How well do first-principles methods describe YZnPO (R-3m)?

Lattice constant c: calculated: r2SCAN 30.29 Å; HSE06 30.3 Å; PBEsol 29.99 Å | measured: 30.319 Å
Lattice constant a: calculated: HSE06 3.883 Å; r2SCAN 3.875 Å; PBEsol 3.848 Å | measured: 3.883 Å